First-principles data

Crystal  Space group  Case  Functional  Remark  Result  lab value
F6GePd  R-3m, rhombohedral  -  r2SCAN meta-GGA  doubtful: it relaxed to a cell whose proportions differ from the given one's by over 8%  hole mass (harmonic mean over directions) 2.611 m_e  -
reidite (ZrSiO4)  I41/a  at 5 GPa  LAK  -  volume 9.9 Å³ per atom  ZrSiO4 (I41/a) at ambient pressure: volume 9.81 Å³/atom (diffraction)
Be2HgZnS4 (beryllium mercury zinc sulfide)  Cm, monoclinic  -  HSE06 hybrid DFT  -  volume 18.3 Å³ per atom  -
ilmenite-type LiNbO3  -  -  r²SCAN+D3(BJ)-ATM  -  static permittivity 20.8  LiNbO3 (R3c): static permittivity 28 (single crystal, along polar axis)
BaZnBiF (barium zinc bismuth fluoride)  P4/nmm, tetragonal  -  PBEsol+D3  -  volume 23.3 Å³ per atom  -
GeO8Si2Ti  Immm, orthorhombic  ε_biax = -1.6% in the (001) plane  DFT (PBEsol)  without LO-TO splitting  top optical phonon 906 cm⁻¹  -
Ti4TaMo3Al2  P4mm  -  AM05  -  density of states within about 0.2 eV of the Fermi level 0.814 states/eV per atom  -
AlC2LiO6  R-3, rhombohedral  -  PET-OMat-S (machine-learned potential)  -  volume 9.0 Å³ per atom  -
HfTa2Ru3 intermetallic  P4/mmm, tetragonal  -  optB88-vdW  -  density of states within about 0.2 eV of the Fermi level 1.099 states/eV per atom  -
BrClILi3  Cc, monoclinic  ε_biax = +1.5% in the (100) plane  GW (G0W0@r²SCAN)  -  calculated band gap 7.02 eV  -
ScGaAl2N4  P3m1  -  mBEEF  -  calculated smallest direct gap 3.589 eV  -
FeB-type BMn  Pnma, orthorhombic  ε_biax = +2% in the (100) plane  r2SCAN meta-GGA  -  net moment 1.04 μB per atom  unstrained BMn (Pnma): saturation moment per atom 0.93 μB (VSM)